{"formula": "InAlAs2(10-10) surface", "sg": "P-3m1", "case": "film thickness 13.3 Å", "xc": "PBEsol+D3(BJ)", "remark": "doubtful: it includes the strain energy of another functional's geometry", "surface formation energy [J/m^2]": 1.1}
{"formula": "Pb2SSe", "sg": "R-3m", "case": "(11-20) surface, 4.2 Å film", "lab value": "bulk PbS0.5Se0.5 (alloy, Fm-3m): band gap = 0.33 eV (300 K)", "xc": "DFT (PBE)", "calculated bandgap [eV]": 1.6}